Calculated properties

Hf2LaKSe6 in P4/mmm, #123, in the KLaRu2Se6 lattice | PBE | avg. NN distance rNN: 2.667 Å | mean Hf-site bond distance (CN = 6): 2.497 Å
CsBiZr2O6 in P4/mmm | rSCAN | effective mass of electrons: 0.39 m_0
Al2Ga2N3P in Pm, #6 | PET-OMat-S (machine-learned potential) | Hill shear modulus: 82.36 GPa | Young's modulus E in the Hill approximation: 205.1 GPa
NaAsS2 in R-3m, #166, external pressure of 4.5 GPa | PBE+D3(BJ) | calculated band gap: 1.25 eV [experiment: NaAsS2 (P21/c) at ambient pressure: band gap = 2.23 eV]
W2VTa in Pmmm, #47 | PBEsol | atomic volume: 15.4 Å³ per atom
SnSi3CGe3 in Cm, #8, biaxial ε∥ = -0.75%, (001) plane | GFN1-xTB (tight binding) | E_strain: 0.889 meV/atom | average of the two in-plane principal stresses (tension taken as positive): -0.956 GPa
BaFCl in F-43m, #216, external pressure of 4 GPa | LDA | unit-cell parameter a: 6.578 Å | density: 4.475 g/cm³ | avg. NN distance rNN: 2.848 Å [experiment: BaFCl (phase not stated) at ambient pressure: density = 4.51 g/cm³ (291 K, tetragonal)]
LaMn5Al7 in C2 | PBE | unit-cell parameter a: 10.22 Å | lattice constant b: 8.917 Å | cell length c: 5.086 Å | lattice parameter β (conventional cell): 119.7 deg
lonsdaleite (C) in P63/mmc, #194 | CHGNet 0.3.0 (machine-learned potential) | C44: 161.1 GPa | isotropic Poisson ratio (VRH): 0.252 | Vickers hardness (empirical model): 30.66 GPa | isotropic aggregate VP: 13.26 km/s | polycrystalline transverse sound velocity: 7.636 km/s | Debye temperature ΘD from the average sound velocity: 1411 K [experiment: C (cubic, Fd-3m): transverse speed of sound = 12.31 km/s (298 K, quasi-isotropic); C (diamond, Fd-3m): Poisson's ratio = 0.069 (polycrystal, CVD), Knoop hardness = 7000 kgf/mm² (298 K), longitudinal speed of sound = 18.2 km/s (298 K), Debye temperature = 1860 K]
SnHfCa2O6 in I4/m, #87, in the Sr2HfSnO6 lattice | PBE | avg. NN distance rNN: 2.184 Å | mean Ca-site bond distance (CN = 8): 2.719 Å
MoSnS2Se2 in P3m1, on the lattice of ZrSnS2Se2 | PBEsol | density of states within about 0.4 eV of the Fermi energy: 0.659 states/eV per atom | largest single-site spin moment (m_max): 0.001 Bohr magnetons
TiZrP2Br2, atomically thin sheet | LDA | calculated band gap: 0.00 eV
hcp Ru in P63/mmc, at 8 GPa | PBEsol | atomic volume: 13.0 Å³ per atom [experiment: Ru (P63/mmc) at ambient pressure: volume = 13.55 Å³/atom (diffraction)]
antifluorite Mg2C, -1.2% axial strain in the [001] direction | LDA | atomic volume: 12.7 Å³ per atom
chalcopyrite GaCuSe2 | LDA | atomic volume: 21.1 Å³ per atom [experiment: volume = 21.76 Å³/atom (293 K, diffraction)]
MoMn2Sr3O9 in P63/mmc, #194 | PBE+U | largest single-site spin moment (m_max): 3.980 Bohr magnetons
CdCl2, atomically thin sheet | PET-OMat-S (machine-learned potential) (remark: without LO-TO splitting) | top zone-centre optical mode: 217 cm^-1
CuNa2LiSe2 in P-6m2, #187, biaxial ε∥ = +0.5%, (0001) plane | PW91 | E_strain: 0.347 meV/atom | average of the two in-plane principal stresses (tension taken as positive): 0.528 GPa
FePtCo in P3m1, #156 | EAM (force field) | frequency of the lowest Γ-point optical mode (negative values denote imaginary frequencies): 75.55 cm^-1
Mn2Ca2O5 in Pbam, #55 | r²SCAN (remark: not the ground state) | density: 4.320 g/cm³ | avg. NN distance rNN: 2.003 Å | unit-cell parameter a: 5.413 Å | lattice constant b: 10.14 Å | cell length c: 3.780 Å | mean Mn-site bond distance (CN = 5): 1.928 Å
Mg3PAs in Pmm2, -3% biaxial strain in the (010) plane | PBEsol | E_strain: 14.41 meV/atom | average of the two in-plane principal stresses (tension taken as positive): -3.521 GPa
MgIn2HfO6 in P-3m1, +2.25% uniaxial strain along [11-20] | r²SCAN | atomic volume: 12.8 Å³ per atom
LuYSe2F2 in R-3m, #166, biaxial ε∥ = -1.6%, (0001) plane | PBE | atomic volume: 20.5 Å³ per atom
NbTe2, atomically thin sheet, in-plane εxx = εyy = +2.4% | rSCAN | density of states within about 0.2 eV of the Fermi energy: 0.993 states/eV per atom | E_strain: 11.50 meV/atom | mean in-plane stress (σxx + σyy)/2 (negative in compression): 2.061 N/m
zincblende AlP in F-43m, #216, biaxial ε∥ = +1.6%, (001) plane | PBEsol+D3(BJ) | atomic volume: 20.3 Å³ per atom
diopside (MgCaSi2O6), biaxial ε∥ = -2%, (001) plane | PET-OMat-S (machine-learned potential) | atomic volume: 11.1 Å³ per atom [experiment: unstrained MgCaSi2O6 (C2/c): volume = 10.98 Å³/atom (diffraction)]
Al2PAs in R3m, #160, +4.5% biaxial strain parallel to (0001), zero out-of-plane strain | PBEsol | E_strain: 47.92 meV/atom | average of the two in-plane principal stresses (tension taken as positive): 7.197 GPa
InAg in P4mm, #99, initial structure: P4mm | MACE-MPA-0 (machine-learned potential) (remark: doubtful: it relaxed to a cell whose proportions differ from the given one's by over 8%) | atomic volume: 21.6 Å³ per atom
GaIn2SeS3 in P3m1, #156, external pressure of 4.5 GPa | LDA | density of states within about 0.2 eV of the Fermi energy: 0.443 states/eV per atom
Re2S3Se in P3m1, #156 | rev-vdW-DF2 | net magnetic moment μ: 0.03 μ_B/atom
RuFeCr2N in P4/mmm, #123 | PBEsol | enthalpy of formation: -0.20 eV per atom
beta-tin Ge in I41/amd | LDA | density of states within about 0.2 eV of the Fermi energy: 0.392 states/eV per atom | Fermi velocity averaged over the Fermi surface: 13.50 10⁵ m/s